Simulation summary

GGA-PBE predicts that MnCs2S2 in Ibam, no. 72 has a highest spin moment of any atom of 4.084 μ_B.

r²SCAN predicts that PbFe2Mn2O8 in P21/c, no. 14 has a highest spin moment of any atom of 4.000 μ_B.

GGA-PBEsol gives a freestanding sheet of MoHfS4 (remark: doubtful) a highest spin moment of any atom of 0.000 μ_B.

r²SCAN gives Ba6Y2Fe4O15 in C2 a highest spin moment of any atom of 3.960 μ_B.

HSEsol predicts that Sb2TiAlO6 in Pmm2, no. 25 (under 7.5 GPa) has a highest spin moment of any atom of 0.694 μ_B.

BLYP predicts that LiMnAs in P4/nmm has a highest spin moment of any atom of 3.395 μ_B. Experimentally, it has an ordered moment of 3.72 μB (for Mn, at 1.6 K, by neutron diffraction, on a powder).

r²SCAN predicts that NiKF4 in C2/m, no. 12 has a highest spin moment of any atom of 0.970 μ_B.

GGA-PBE predicts that MnS (manganese sulfide) in I-4m2, no. 119 (-2.25% (001) biaxial strain) has a highest spin moment of any atom of 3.988 μ_B, a strain energy of 3.960 meV/atom and a mean in-plane stress σ∥ (positive = tensile) of -1.332 GPa. In the lab, unstrained MnS (α, Fm-3m) shows an ordered moment of 5 μB (for Mn, low temperature, neutron diffraction).

GGA-PBE gives Mn3SO6 in R3 a highest spin moment of any atom of 4.765 μ_B.

GGA-PBE gives Co6Ba2P5 in I4/mmm, no. 139 a highest spin moment of any atom of 0.120 μ_B.

PBE+U gives Mn4CaSr3O12 in C2, no. 5 a highest spin moment of any atom of 3.230 μ_B.

r²SCAN predicts that RbCoRhF6 in Imma has a highest spin moment of any atom of 2.750 μ_B.